DFT results

According to hybrid DFT (HSE06), Sr2CoPdN (P4/mmm) has a theoretical electronic band gap of 0.00 eV.

At the hybrid DFT (HSE06) level, AgFNiO₄S (P-1, No. 2) shows a theoretical electronic band gap of 4.82 eV.

At the GW (G0W0@r²SCAN) level, GeLi₂PbS₄ (I-42m, No. 121) shows a theoretical electronic band gap of 3.53 eV. In the lab, it shows a band gap of 2.41 eV.

At the hybrid DFT (HSE06) level, Ba2Sc2O5 (P4/mmm) shows a theoretical electronic band gap of 2.95 eV.